DFT results

- ordered Si0.5Ge0.5 in P3m1, no. 156, external pressure of 2 GPa: GFN1-xTB (tight binding) volume 22.6 Å³/atom
- C2MoSi in P63mc, no. 186, +2% (0001) biaxial strain, out-of-plane dimension fixed: SevenNet-l3i5 (machine-learned potential) energy relative to the unstrained cell 16.19 meV/atom, mean in-plane stress, positive in tension 10.63 GPa
- ordered In0.4Al0.6As in R3m, no. 160, under biaxial strain of +1% in the (0001) plane: LAK hole mass (harmonic mean over directions) 0.230 m_e, energy relative to the unstrained cell 2.259 meV/atom, mean in-plane stress, positive in tension 1.423 GPa
- calcium tungstate in I41/a, no. 88: PBEsol volume 12.8 Å³/atom; vs measured: volume = 13.04 Å³/atom (298 K, diffraction)
- Cr2Se4Zn in Fd-3m, no. 227, -2.4% uniaxial strain parallel to [111]: PBEsol net moment 0.86 μB/atom; vs measured: unstrained Cr2Se4Zn (spinel, Fd-3m): saturation moment per atom = 0.8571 μB (2 K, magnetisation)
- BInN2 in Pmm2, no. 25: optB88-vdW mean electron mass 0.40 m_e
- AuRbSe in Cmcm, no. 63, under biaxial strain of +0.8% in the (100) plane: HSE06@PBE calculated band gap 2.54 eV
- AsFRb4 in R-3m, no. 166: SevenNet-0 (machine-learned potential) elastic constant C44 9.84 GPa